How well do first-principles methods describe Tl3TaS4 (I-43m)?

Lattice constant a: lab: 7.67 Å (diffraction) | calculated: r2SCAN+rVV10 7.652 Å; SCAN 7.709 Å; DFT (PBE) 7.843 Å; r2SCAN+D3 7.672 Å; PBE0 7.797 Å; HSE06 hybrid DFT 7.804 Å; revPBE 8.018 Å; r2SCAN meta-GGA 7.747 Å; vdW-DF2 8.029 Å; DFT-LDA 7.466 Å; MS2 7.688 Å; DFT (PBEsol) 7.599 Å; revTPSS 7.684 Å; r2SCAN0 7.751 Å
Band gap: lab: 2.7 eV (optical absorption edge); 2.6 eV | calculated: r2SCAN0 4.18 eV; DFT (PBE) 2.55 eV; DFT-LDA 2.22 eV; r2SCAN-L 2.74 eV; r2SCAN meta-GGA 2.88 eV; G0W0@r2SCAN, on the r2SCAN+rVV10 structure 3.65 eV; HSE06 hybrid DFT 3.27 eV; r2SCAN+D3 2.86 eV; BEEF-vdW 2.62 eV; B3LYP 3.62 eV; DD-r2SCANH with spin-orbit coupling 3.08 eV; QSGW, on the r2SCAN+rVV10 structure 4.05 eV; DFT (PBEsol) 2.40 eV; r2SCAN+rVV10, corrected for spin-orbit coupling 2.25 eV
Volume: lab: 28.20 Å³/atom (diffraction) | calculated: SOGGA11 41.28 Å³/atom; PBE0 29.63 Å³/atom; HSE06 hybrid DFT 29.7 Å³/atom; rVV10 29.1 Å³/atom; vdW-DF-cx 27.58 Å³/atom; PBE+D3 28.13 Å³/atom; MACE-MPA-0 (machine-learned potential) 29.22 Å³/atom; r2SCAN meta-GGA 29.05 Å³/atom; DFT (PBEsol) 27.43 Å³/atom; DFT (PBE) 30.15 Å³/atom; DFT-LDA 26.01 Å³/atom; OFR2 27.86 Å³/atom; r2SCAN+D4 29.13 Å³/atom; rev-vdW-DF2 28.47 Å³/atom